First-principles data

| crystal | space group | system | functional | calculated band gap Eg [eV] | experiment |
|---|---|---|---|---|---|
| monoclinic AlInScN₃ (0 1 0) | C2/c | 9.3 Å film | HSE | 0.69 | - |
| rhombohedral gallium monotelluride | R-3m | two-dimensional (2D) nanosheet, 2 layers | HSE06+D3 | 1.57 | GaTe (C2/m): band gap 1.67 eV (nanostructure, 4 layers, room-temperature photoluminescence peak) |
| Sr4Mg3Zn2 | C2/m | (110) surface, 4.3 Å film | r²SCAN | 0.00 | - |
| Ba3SnCl2 | - | (010) film, about 10 Å thick (on the ordered crystal's own axes), with Ca for the outermost Ba | HSE | 0.45 | - |
| trigonal Sn₃Pb₃S₂Se₄ (10-10) | P-3m1 | 3.6 Å film | GGA-PBEsol | 0.66 | - |
| tetragonal TaTi (0 0 1) | P4/nmm | 19.3 Å film | vdW-DF3-opt1 | 0.00 | - |
| rhombohedral MoWTi₂C₄ (11-20) | R3m | 6.1 Å film | HSE | 0.00 | - |
| orthorhombic GdSeO₃Cl (0 1 0) | Pnma | 7.0 Å film | r²SCAN | 4.24 | - |